DFT results

AuBa2N (space group R-3m) by DFT-HSE06 → a-axis lattice constant 4.066 Å, lattice constant c 23.98 Å, D_calc 7.048 g/cc, average nearest-neighbor distance ⟨dNN⟩ 2.940 Å
GaAl2PAs2 (space group I-4m2), +1% uniaxial strain along [001] by DFT-r2SCAN → a-axis lattice constant 3.955 Å, lattice constant c 16.94 Å, D_calc 3.816 g/cc, average nearest-neighbor distance ⟨dNN⟩ 2.421 Å, smallest first-neighbour distance of phosphorus 2.395 Å, longest P–X distance (X = first-shell neighbor) 2.395 Å
chalcopyrite AgAlS2 (space group I-42d) by DFT-r2SCAN → a-axis lattice constant 5.723 Å, lattice constant c 10.34 Å, D_calc 3.903 g/cc, average nearest-neighbor distance ⟨dNN⟩ 2.333 Å, smallest first-neighbour distance of silver 2.564 Å, longest Ag–X distance (X = first-shell neighbor) 2.564 Å [measured: a = 5.707, c = 10.28 Å (chalcopyrite, 298 K), density = 3.94 g/cm³ (chalcopyrite)]
HgS5Zn4 (space group I-4), under biaxial strain of -0.8% in the (001) plane by DFT-r2SCAN → a-axis lattice constant 8.601 Å, lattice constant c 5.555 Å, D_calc 5.030 g/cc, average nearest-neighbor distance ⟨dNN⟩ 2.352 Å, smallest first-neighbour distance of zinc 2.329 Å, longest Zn–X distance (X = first-shell neighbor) 2.341 Å
Cs2NaInH6 (space group Fm-3m) by DFT-r2SCAN → a-axis lattice constant 8.854 Å, D_calc 3.920 g/cc, average nearest-neighbor distance ⟨dNN⟩ 2.256 Å, smallest first-neighbour distance of indium 1.975 Å, longest In–X distance (X = first-shell neighbor) 1.975 Å
CdMg6S8Zn (space group P4/mmm) by DFT-r2SCAN → a-axis lattice constant 5.235 Å, lattice constant c 10.42 Å, D_calc 3.373 g/cc, average nearest-neighbor distance ⟨dNN⟩ 2.567 Å
LiVTe2 (space group P63/mmc), +2% biaxial strain in the (0001) plane by DFT-HSE06 → a-axis lattice constant 3.722 Å, lattice constant c 14.41 Å, D_calc 6.014 g/cc, average nearest-neighbor distance ⟨dNN⟩ 2.757 Å, smallest first-neighbour distance of tellurium 2.708 Å, longest Te–X distance (X = first-shell neighbor) 2.905 Å
Co2Gd2Mn (space group Immm) by DFT-PBEsol → a-axis lattice constant 3.921 Å, cell length b 5.193 Å, lattice constant c 8.453 Å, D_calc 9.402 g/cc, average nearest-neighbor distance ⟨dNN⟩ 2.564 Å
InGaPSb (space group P3m1), -2% biaxial strain in the (0001) plane by DFT-r2SCAN → a-axis lattice constant 4.140 Å, lattice constant c 7.159 Å, D_calc 5.271 g/cc, average nearest-neighbor distance ⟨dNN⟩ 2.541 Å, smallest first-neighbour distance of indium 2.545 Å, longest In–X distance (X = first-shell neighbor) 2.714 Å
wurtzite ZnSe (space group P63mc), at 3 GPa by DFT-PBEsol → a-axis lattice constant 3.923 Å, lattice constant c 6.455 Å, D_calc 5.573 g/cc, average nearest-neighbor distance ⟨dNN⟩ 2.408 Å, smallest first-neighbour distance of zinc 2.408 Å, longest Zn–X distance (X = first-shell neighbor) 2.411 Å [measured: ZnSe (wurtzite, P63mc) at ambient pressure: a = 3.98, c = 6.53 Å, density = 5.26 g/cm³ (300 K)]
Cl8InK2Tl (space group I-4), external pressure of 3 GPa by DFT-r2SCAN → a-axis lattice constant 6.673 Å, lattice constant c 14.35 Å, D_calc 3.540 g/cc, average nearest-neighbor distance ⟨dNN⟩ 2.514 Å, smallest first-neighbour distance of indium 2.377 Å, longest In–X distance (X = first-shell neighbor) 2.377 Å
Au2Br3Cl (space group Pm) by r2SCAN+D3(BJ) → a-axis lattice constant 6.834 Å, cell length b 3.701 Å, lattice constant c 7.333 Å, D_calc 6.610 g/cc, average nearest-neighbor distance ⟨dNN⟩ 2.525 Å, cell angle beta (conventional cell) 115.0 deg
Fr2Ga2P2O (space group C2/m) by DFT-HSE06 → a-axis lattice constant 12.11 Å, cell length b 4.018 Å, lattice constant c 8.713 Å, D_calc 6.001 g/cc, average nearest-neighbor distance ⟨dNN⟩ 2.436 Å, cell angle beta (conventional cell) 120.0 deg
monoclinic Cu2GeS3, uniaxial strain ∥ [001]: +1.6% by DFT-r2SCAN → a-axis lattice constant 6.432 Å, cell length b 11.14 Å, lattice constant c 6.547 Å, D_calc 4.452 g/cc, average nearest-neighbor distance ⟨dNN⟩ 2.251 Å, smallest first-neighbour distance of copper 2.281 Å [measured: Cu2GeS3 (Cc): a = 6.439, b = 11.316, c = 6.416 Å (powder XRD, on the paper's own axes); unstrained Cu2GeS3 (Cc): density = 4.36 g/cm³]
InGa2P3 (space group C2/m) by DFT-r2SCAN → a-axis lattice constant 13.32 Å, cell length b 3.931 Å, lattice constant c 11.27 Å, D_calc 4.348 g/cc, average nearest-neighbor distance ⟨dNN⟩ 2.320 Å, cell angle beta (conventional cell) 116.0 deg
HfO8Si2Zr (space group I-4), under biaxial strain of -1.2% in the (001) plane by DFT-r2SCAN → a-axis lattice constant 4.672 Å, lattice constant c 10.62 Å, D_calc 6.503 g/cc, average nearest-neighbor distance ⟨dNN⟩ 1.721 Å, smallest first-neighbour distance of zirconium 2.123 Å, longest Zr–X distance (X = first-shell neighbor) 2.280 Å
Bi2GeO5 (space group Cmc21), under biaxial strain of +2% in the (001) plane by DFT-r2SCAN → a-axis lattice constant 16.04 Å, cell length b 5.629 Å, lattice constant c 5.364 Å, D_calc 7.826 g/cc, average nearest-neighbor distance ⟨dNN⟩ 1.957 Å, smallest first-neighbour distance of oxygen 1.740 Å [measured: Bi2GeO5 (Cmc21): a = 15.667, b = 5.493, c = 5.376 Å (diffraction, on the paper's own axes)]
ilmenite-type MgGeO3 (space group R-3) by DFT-PBEsol → a-axis lattice constant 4.962 Å, lattice constant c 13.76 Å, D_calc 4.923 g/cc, average nearest-neighbor distance ⟨dNN⟩ 1.902 Å [measured: a = 4.936, c = 13.76 Å (ilmenite), density = 4.97 g/cm³ (ilmenite)]
Br2CsF2Rb (space group I4mm) by DFT-r2SCAN → a-axis lattice constant 4.179 Å, lattice constant c 19.90 Å, D_calc 3.978 g/cc, average nearest-neighbor distance ⟨dNN⟩ 2.574 Å, Cs–neighbour distance averaged over the 5 closest atoms 2.976 Å
AlCd3O6Sc (space group R3m) by DFT-HSE06 → a-axis lattice constant 3.373 Å, lattice constant c 44.66 Å, D_calc 5.721 g/cc, average nearest-neighbor distance ⟨dNN⟩ 2.054 Å, smallest first-neighbour distance of aluminum 1.842 Å, longest Al–X distance (X = first-shell neighbor) 1.947 Å
S3TeW2 (space group P1) by r2SCAN+D3(BJ) → a-axis lattice constant 3.258 Å, cell length b 5.607 Å, lattice constant c 6.810 Å, D_calc 8.201 g/cc, average nearest-neighbor distance ⟨dNN⟩ 2.454 Å, S–neighbour distance averaged over the 3 closest atoms 2.411 Å
zinc-blende BiGa by DFT-r2SCAN → a-axis lattice constant 6.354 Å, D_calc 7.215 g/cc, average nearest-neighbor distance ⟨dNN⟩ 2.752 Å, Bi–neighbour distance averaged over the 4 closest atoms 2.752 Å
Ir5Re (space group Cmmm), under biaxial strain of +3% in the (001) plane by DFT-r2SCAN → a-axis lattice constant 3.965 Å, cell length b 11.86 Å, lattice constant c 3.769 Å, D_calc 21.49 g/cc, average nearest-neighbor distance ⟨dNN⟩ 2.693 Å, smallest first-neighbour distance of iridium 2.670 Å
GeI2Sr4Te (space group P2/m), uniaxial strain ∥ [100]: -1.5% by DFT-r2SCAN → a-axis lattice constant 8.179 Å, cell length b 4.760 Å, lattice constant c 8.394 Å, D_calc 4.324 g/cc, average nearest-neighbor distance ⟨dNN⟩ 3.219 Å, smallest first-neighbour distance of iodine 3.485 Å